DFT results

[DFT-PBE] ZnPd2H2 (I4/mmm): magnetic moment = 0.00 μB/atom
[r2SCAN+rVV10] Rh4AcKAs4 (100) (Cmmm), another cut: surface energy = 0.88 J/m2
[r2SCAN+rVV10] Al2Pd4CsTe2 (I4/mmm): formation energy = -0.81 eV/atom
[DFT-PBEsol] Al5Y2C5 (P-6m2): density = 3.90 g/cm³, states at Fermi level = 0.17 per eV per atom
[DFT-r2SCAN] BaRaO2 (R-3m): calculated least direct gap = 2.30 eV
[DFT-r2SCAN] Th2AsTe2 (Cmcm): formation energy = -1.39 eV/atom
[r2SCAN+rVV10] γ-tantalum oxynitride: density = 8.73 g/cm³, energy above competing phases = 78 meV/atom, cohesive energy = 7.49 eV/atom
[DFT-r2SCAN] Pt2MgSi (P63/mmc): magnetic moment = 0.00 μB/atom
[DFT-r2SCAN] ScCaGe (I4/mmm): magnetic moment = 0.00 μB/atom
[DFT-r2SCAN] Rb4GeO4 (C2/c): volume = 21.1 Å³/atom [lab value: Rb4GeO4 (P21/c): volume = 20.65 Å³/atom (diffraction)]
[our DFT code (PBE) with saddles] Cu(0.102% Ag) with Σ5(310) grain boundaries and 80 nm grain size: solute left in the grains = 0.002 at%, segregation energy = -0.693 eV
[r2SCAN+U] FeInB2O6 (R-3): density = 4.91 g/cm³, energy above competing phases = 3 meV/atom
[r2SCAN+rVV10] dolomite-type barium titanium borate (R-3): electron effective mass = 2.50 m_e
[our DFT code (PBE-D4)] ZIF built from Be nodes and linkers having Cl in position 2 and F in positions 4 and 5: stiffness under even strain = 16.0 GPa, static permittivity = 2.26, density = 1.47 g/cm³
[our DFT code (r2SCAN)] BAs, doped with 10^19.75 cm⁻³ Ge, grown at 800 °C with anion share 1 (remark: in holes, at the solubility limit): log10 of the doping limit per cm³ = 18.12
[DFT-HSE06] CaSiSe3 (C2/c): calculated least direct gap = 2.55 eV
[vdW-DF3-opt2] BiBrCl6 (C2): magnetic moment = 0.00 μB/atom
[a hybrid's calculation of manganese's light (HSE06 ΔSCF on r2SCAN+U's structure, scaled to measurement)] Cs2Mg2W3O12 (P213), ion: Mn2+: energy of Mn²⁺'s emission = 1.82 eV
[DFT-r2SCAN] BiPd2Te (10-11) (P-6m2): surface energy = 0.65 J/m2
[HSE06+D3] Rb2Ca2Mg3(CO3)6 (R-3): formation energy = -2.17 eV/atom
[DFT-PBE] Ru Σ7(21-30) GB + 2B: boundary energy = -0.198 J/m², embrittling potency = -0.201 eV per solute, segregation energy of the least bound solute = -1.82 eV, boundary expansion = 0.435 Å
[DFT-r2SCAN] YRhAs (Pnma), no spin: density = 7.95 g/cm³, cohesive energy = 5.37 eV/atom, states at Fermi level = 0.514 per eV per atom
[VASP (PBEsol with hybrid band edges)] tantalum-doped MoS2 with a dopant concentration of 10^20.7 cm⁻³, annealed at 600 °C after growth at 600 °C, an anion share of 1 and a hydrogen partial pressure of 10^−4 bar (remark: hydrogen from H2 or its compound with the anion, whichever gives it the lower chemical potential; in holes, at the solubility limit): log10 of the doping limit per cm³ = 18.64
[DFT-r2SCAN] BeNi5 (P2/m) (remark: the magnetic order is undecided): magnetic moment = 0.46 μB/atom
[VASP (PBEsol)] 4H-SiC sample with 10^20.5 aluminum impurity atoms per cubic centimeter, grown at an anion share of 1 and a temperature of 2200 °C: log10 of the holes per cm³ = 20.50, acceptor level = 0.160 eV, log10 of the compensating charge per cm³ = 17.08, supersaturation = -0.202 eV
[DFT-r2SCAN] GaRh2La2 (C2/c): volume = 22.0 Å³/atom
[r2SCAN+rVV10] AlGaP2 (11-20) (R3m): semilocal ionisation energy = 5.74 eV, semilocal electron affinity = 3.96 eV
[rev-vdW-DF2] PbBrCl3 (I4mm): density = 4.51 g/cm³, energy above competing phases = 283 meV/atom
[DFT-r2SCAN] Cu3Mo2NbTi2 (P4/mmm): formation energy = -0.10 eV/atom
[DFT-r2SCAN] hcp lead (20-23): surface energy = 0.34 J/m2 [lab value: Pb (Fm-3m): mean surface energy = 0.61 J/m²]
[vdW-DF3-opt2] InBi2S4Cl (001) (C2/m): surface energy = 0.39 J/m2
[DFT-r2SCAN] alpha-lithium amide: formation energy = -0.56 eV/atom [lab value: formation enthalpy = -179.5 kJ/mol (single crystal, 298 K)]